How well do first-principles methods describe ZrSiS (P4/nmm)?

Lattice constant c
- calculated, DFT (LDA): 7.981 Å
- calculated, DFT-HSE06: 8.037 Å
- calculated, rVV10: 8.212 Å
- calculated, PBE+D3(BJ): 8.017 Å
- calculated, DFT-r2SCAN: 8.143 Å
- calculated, SCAN: 8.131 Å
- calculated, rev-vdW-DF2: 8.073 Å
- calculated, HSE06+D3: 7.919 Å
- calculated, DFT-PBEsol: 8.037 Å
- calculated, vdW-DF2: 8.364 Å
- calculated, HSEsol: 7.975 Å
- calculated, r2SCAN+D4: 8.113 Å
- calculated, PBE0: 8.033 Å
- calculated, DFT-PBE: 8.153 Å
- lab: 8.055 Å (tetragonal layered, powder XRD)
- lab: 8.07 Å (PbFCl type, X-ray diffraction)

Bulk modulus
- calculated, PET-OMAD-S (machine-learned potential): 130.6 GPa
- calculated, optB86b-vdW: 135 GPa
- calculated, DFT-PBEsol: 141 GPa
- calculated, DFT-r2SCAN: 133 GPa
- calculated, HSEsol: 150 GPa
- calculated, BLYP: 105 GPa
- calculated, MACE-MPA-0+D3(BJ) (machine-learned potential): 161.1 GPa
- calculated, DFT (LDA): 149.1 GPa
- calculated, DFT-HSE06: 141 GPa
- calculated, DFT-PBE: 126 GPa
- calculated, PBE0: 142 GPa
- calculated, PET-OMAD, Reuss's bound at 300 K, on a structure that the potential relaxed and DFT didn't: 127 GPa
- calculated, HSE06+D3: 155 GPa
- calculated, r2SCAN+rVV10: 137 GPa
- lab: 141 GPa (tetragonal PbFCl-type, high-pressure synchrotron XRD)

Lattice constant a
- calculated, DFT-r2SCAN: 3.549 Å
- calculated, r2SCAN+D4: 3.541 Å
- calculated, MS2: 3.546 Å
- calculated, revPBE+D3: 3.496 Å
- calculated, DFT-HSE06: 3.544 Å
- calculated, BEEF-vdW: 3.553 Å
- calculated, vdW-DF2: 3.639 Å
- calculated, optB86b-vdW: 3.548 Å
- calculated, r2SCANh: 3.552 Å
- calculated, HSEsol: 3.522 Å
- calculated, DFT-PBEsol: 3.519 Å
- calculated, vdW-DF3-opt2: 3.546 Å
- calculated, rev-vdW-DF2: 3.55 Å
- calculated, DFT (LDA): 3.492 Å
- lab: 3.544 Å (tetragonal layered, powder XRD)
- lab: 3.55 Å (PbFCl type, X-ray diffraction)